Compound & Space group & lab value & Theory & Result \\
\hline
perovskite lanthanum rhodate & - & a = 3.94 Å (perovskite, only a listed, on the paper's own axes) & LDA & lattice constant a 5.708 Å; lattice constant b 7.771 Å; lattice constant c 5.383 Å \\
orthorhombic osmium diboride & - & a = 4.684, b = 2.871, c = 4.075 Å (on the paper's own axes) & rVV10 & lattice constant a 2.905 Å; lattice constant b 4.719 Å; lattice constant c 4.115 Å \\
orthorhombic GaS9SbSm4 & #41 & a = 13.64, b = 13.983, c = 14.166 Å (293 K, diffraction, on the paper's own axes) & optB86b-vdW & lattice constant a 13.654 Å; lattice constant b 13.967 Å; lattice constant c 14.193 Å \\
alpha-titanium aluminum carbide 312 & - & a = 3.072 Å (hexagonal MAX phase (312), synchrotron powder XRD) & r²SCAN+D4 & lattice constant a 3.062 Å; lattice constant c 18.582 Å \\
Na3VB6O13 & P212121 & a = 7.736, b = 10.188, c = 12.57 Å (273 K, diffraction, on the paper's own axes) & rVV10 & lattice constant a 7.680 Å; lattice constant b 10.269 Å; lattice constant c 12.474 Å \\
Cu3Au-type Cu3Pd & - & a = 3.722 Å (L1_2) & SCAN & lattice constant a 3.661 Å \\
sulvanite copper niobium selenide & #215 & a = 5.655 Å (powder XRD) & optB88-vdW & lattice constant a 5.680 Å \\
AlC3Ta4 MAX phase & - & a = 3.09, c = 23.71 Å (β, 413 MAX phase) & HSEsol & lattice constant a 3.065 Å; lattice constant c 24.444 Å \\
holmium orthoferrite (HoFeO3) & - & a = 5.591, b = 7.602, c = 5.278 Å (diffraction, on the paper's own axes) & PBEsol & lattice constant a 5.592 Å; lattice constant b 7.483 Å; lattice constant c 5.178 Å \\
orthorhombic platinum silicide & #62 & a = 5.61, b = 3.6, c = 5.95 Å (powder, X-ray diffraction, on the paper's own axes) & r2SCAN & lattice constant a 5.635 Å; lattice constant b 3.604 Å; lattice constant c 5.953 Å \\
monoclinic manganese tetraboride & #14 & a = 5.476, b = 5.367, c = 5.502 Å (monoclinic, Peierls-distorted, single crystal, 300 K, P21/c setting, single-crystal X-ray diffraction, on the paper's own axes) & PBE+D3 & lattice constant a 5.386 Å; lattice constant b 5.326 Å; lattice constant c 5.420 Å; cell angle β 114.76 degrees \\
orthorhombic heptachromium tricarbide & #62 & a = 4.526, b = 7.01, c = 12.142 Å (diffraction, on the paper's own axes) & r²SCAN+rVV10 & lattice constant a 4.482 Å; lattice constant b 6.924 Å; lattice constant c 11.921 Å \\